First-principles data

HSE06 run on K2BaSrAs2 [R3m] finished: calculated VBM–CBM gap = 1.59 eV
HSE06 run on BaHfN2 [P63/mmc] finished: calculated VBM–CBM gap = 0.59 eV [experimental value: BaHfN2 (P4/nmm): band gap 2.17 eV (polycrystal, optical absorption edge)]
r2SCAN run on Lu2Cu2SeS3 [P3m1] finished: calculated VBM–CBM gap = 1.53 eV
DD-r²SCANH with spin-orbit coupling run on Ba3Ti3O6(BO3)2 [P31m] finished: calculated VBM–CBM gap = 5.03 eV
HSE06 run on Li5Al3Si2P2 [P-4m2] finished: calculated VBM–CBM gap = 1.03 eV
r²SCAN+rVV10 run on ScBrCl4 [C2/c] finished: calculated VBM–CBM gap = 2.24 eV
r2SCAN run on B2 RuAl [Pm-3m] finished: calculated VBM–CBM gap = 0.00 eV [experimental value: band gap 0 eV (metallic, no gap)]
HSE06 run on Ag4PbSI4 [P3m1] finished: calculated VBM–CBM gap = 1.82 eV
r²SCAN+rVV10 run on Sb(SO4)F [P2_1/m] finished: calculated VBM–CBM gap = 4.69 eV
r²SCAN+rVV10 run on Tl2Te2Br [Amm2] finished: calculated VBM–CBM gap = 0.00 eV
r2SCAN run on LiLuPt2 [Fm-3m] finished: calculated VBM–CBM gap = 0.00 eV
HSE06 run on KVMoO6 [Pnma] finished: calculated VBM–CBM gap = 4.44 eV
HSE06 run on RbNbOBr4 [C2] finished: calculated VBM–CBM gap = 2.87 eV
HSE06 run on Cs2Ag3I7 [Pm] finished: calculated VBM–CBM gap = 2.06 eV
DD-r²SCANH with spin-orbit coupling run on RbTlC4O4 [C2/m] finished: calculated VBM–CBM gap = 4.19 eV
HSE06 run on GaSiP [Cm] finished: calculated VBM–CBM gap = 0.38 eV